Crystal & Symmetry & System & Theory & Remark & Result & observed \\
\hline
lithium strontium vanadate & Cmcm, orthorhombic & - & PBE+U & - & maximum local spin moment 0.000 μ_B & - \\
ordered Mg$_{0.5}$Zn$_{0.5}$O & R3m, rhombohedral & +2% (10-10) biaxial strain, out-of-plane dimension fixed & rigid-ion Morse (force field) & - & E(ε) − E(0) 8.587 meV per atom; average in-plane stress (σ$_{xx}$ + σ$_{yy}$)/2 (tensile > 0) 5.534 GPa & - \\
cubic indium nitride & - & - & PBEsol & - & B$_0$ 136 GPa & InN (wurtzite, P63mc): bulk modulus = 125.5 GPa (X-ray diffraction) \\
ordered Hf$_{0.5}$Zr$_{0.5}$O$_2$ & Cmmm, orthorhombic & +1.5% (001) biaxial strain, out-of-plane dimension fixed & GLLB-SC & doubtful & conduction-band effective mass 1.03 m₀ & - \\
Sn11Si & Cm & - & r2SCAN & - & cell volume per atom 33.9 Å³/atom & - \\
manganese(II) oxide & P4$_2$/mmc, tetragonal & - & PBEsol & not the ground state & net magnetic moment μ 1.60 μB/atom & - \\
TiMoS2Te2 & P-6m2 & +1.5% biaxial strain in the (0001) plane & r2SCAN+rVV10 & - & D(E) averaged from about 0.2 eV below to about 0.2 eV above E$_F$ 0.563 states/eV per atom; spin polarization around the Fermi energy 48.24 %; maximum local spin moment 0.232 μ_B & - \\
Ga$_3$PBiSb & Cm, monoclinic & - & MACE-MPA-0 (machine-learned potential) & - & heat of formation -0.16 eV atom⁻¹ & - \\
boron nitride & P6$_3$/mmc, hexagonal & +1% (0001) biaxial strain & GFN1-xTB (tight binding) & - & calculated min. direct gap 3.259 eV & BN (hexagonal (h-BN), P63/mmc): smallest direct gap = 6.4 eV (film, 300 K, photocurrent spectroscopy) \\
A15 GaMo$_3$ & Pm-3n, cubic & at 3 GPa & PBE & - & D(E) averaged from about 0.2 eV below to about 0.2 eV above E$_F$ 0.464 states/eV per atom & - \\
MoWS$_2$Se$_2$ & - & 2D slab & r2SCAN+rVV10 & - & calculated min. direct gap 1.758 eV & - \\
MoNb & Cmmm, orthorhombic & at 8 GPa & LDA & - & cell volume per atom 15.5 Å³/atom & - \\
delta3-molybdenum mononitride & - & +1% (0001) biaxial strain & MACE-MPA-0 (machine-learned potential) & - & cell volume per atom 10.1 Å³/atom & unstrained MoN (P63mc): volume = 10.01 Å³/atom (diffraction) \\
Mo$_3$W$_2$HfN$_6$ & P-3m1, trigonal & - & PET-OMAD-S (machine-learned potential) & without LO-TO splitting & highest Γ-point phonon frequency 611 cm⁻¹ & - \\
low quartz (silica) & - & -1% (0001) biaxial strain & LDA & - & cell volume per atom 12.1 Å³/atom & unstrained SiO2 (P3221): volume = 12.54 Å³/atom (diffraction) \\
Si$_3$Ge$_2$Sn & P3m1, trigonal & uniaxial [1-100] strain of +2.25% & LDA & - & E(ε) − E(0) 3.815 meV per atom; applied uniaxial stress (σ > 0 for tension) 2.682 GPa & - \\
MoHfCdO$_6$ & P312, trigonal & - & vdW-DF-C09 & - & cell volume per atom 12.6 Å³/atom & - \\
TiNi$_4$SiO$_8$ & F-43m, cubic & - & rigid-ion Morse (force field) & - & polycrystalline shear modulus in the Voigt-Reuss-Hill approximation 88.20 GPa; Hill-averaged Young's modulus 227.4 GPa; C11 269.4 GPa; C12 134.7 GPa; C44 105.6 GPa; Poisson's ratio (Voigt–Reuss–Hill average) 0.289 & - \\
polar orthorhombic hafnium oxide & Pca2$_1$, orthorhombic & -2% (001) biaxial strain & PBEsol & - & conduction-band effective mass 2.01 m₀ & - \\
Mg2Cd2ZnHgTe6 & P1 & C2 order with 75% unlike pairs & LDA & - & cell volume per atom 31.7 Å³/atom & - \\
Sn$_4$Ge$_3$ & C2/m, monoclinic & +2.4% (010) biaxial strain & PBE & - & cell length a 13.78 Å; lattice parameter b 4.188 Å; unit-cell parameter c 6.898 Å; density 6.429 g/cm3; average nearest-neighbor distance 2.931 Å; shortest Sn–neighbor distance in the first coordination shell 2.962 Å & - \\
NbTa$_2$Si$_6$ & C222, orthorhombic & - & PET-OMAD-S (machine-learned potential) & - & cell volume per atom 14.3 Å³/atom & - \\
SnPbNSb & P3m1, trigonal & at the lattice parameters of PbZrNSb & LAK & - & D(E) averaged from about 0.2 eV below to about 0.2 eV above E$_F$ 0.317 states/eV per atom; average v$_F$ 10.34 10⁵ m/s & - \\
TiInAs$_2$ & P3m1, trigonal & - & PBE & - & net magnetic moment μ 0.20 μB/atom & - \\
NbTa$_5$C$_6$ & P-6, hexagonal & at 6 GPa & LDA & - & D(E) averaged from about 0.4 eV below to about 0.4 eV above E$_F$ 0.513 states/eV per atom & - \\
ordered InBr$_{0.5}$I$_{0.5}$ & Cm, monoclinic & - & PET-OMAD-S (machine-learned potential) & - & B$_0$ 20 GPa & - \\
NiCuAl & Cm & - & r2SCAN & - & D(E) averaged from about 0.2 eV below to about 0.2 eV above E$_F$ 0.486 states/eV per atom & - \\
Sn$_2$MgO$_3$ & Cmc2$_1$, orthorhombic & - & MACE-MPA-0 (machine-learned potential) & - & cell volume per atom 18.3 Å³/atom & - \\
HgZnSSe & Pmm2, orthorhombic & -1.5% (001) biaxial strain & r2SCAN & - & cell length a 3.981 Å; lattice parameter b 4.030 Å; unit-cell parameter c 5.983 Å; density 6.522 g/cm3; average nearest-neighbor distance 2.430 Å; shortest Zn–neighbor distance in the first coordination shell 2.355 Å & - \\
Ru3Mo5 & C2/m & - & PBEsol & - & calculated energy gap 0.00 eV & - \\
Ni$_3$Rb$_2$S$_4$ & Fmmm, orthorhombic & uniaxial [010] strain of -0.75% & PBEsol & - & E(ε) − E(0) 0.248 meV per atom; applied uniaxial stress (σ > 0 for tension) -0.457 GPa & - \\
ZnCd$_2$O$_3$ & P-6m2, hexagonal & - & SevenNet-0 (machine-learned potential) & - & frequency of the lowest Γ-point optical mode (negative values denote imaginary frequencies) 53.01 cm⁻¹ & - \\